| crystal | symmetry | experiment | theory | V/N [Å^3/atom] |
|---|---|---|---|---|
| La3RhSi3 | C2/m | - | r²SCAN | 24 |
| NiRhS4 | P2_1/c | - | r²SCAN | 15 |
| La7Os4C9 | C2/m | - | r²SCAN | 18 |
| C4H9FNO3P | P2_12_12_1 | volume = 8.62 Å³/atom (298 K, diffraction) | r²SCAN+rVV10 | 8 |
| SrMnRhGe2 | I-4m2 | - | r²SCAN | 19 |
| BaCuAsS4 | I-4 | - | r²SCAN+rVV10 | 26 |
| Hf3Ga | Pm-3m | - | r²SCAN | 20 |
| Ca3ZnAl4O10 | Pca2_1 | - | r²SCAN | 13 |
| Sr2Pt3Al8 | P4_2/nmc | - | r²SCAN | 19 |
| Sr5Si3 | I4/mcm | volume = 32.17 Å³/atom (298 K, diffraction) | r²SCAN | 32 |
| Y3Te4 | I4/mmm | - | r²SCAN+rVV10 | 32 |
| Sc2(SeO4)3 | P21/c | volume = 15.02 Å³/atom (diffraction) | r²SCAN | 15 |
| TlSrI3 | Cmcm | - | r²SCAN+rVV10 | 42 |
| Sc5CP2 | Pbam | - | r²SCAN | 17 |
| BaMnCl4 | I4_1/amd | - | r²SCAN+U+rVV10 | 33 |
| V5NiPd4 | P4/mmm | - | r²SCAN | 14 |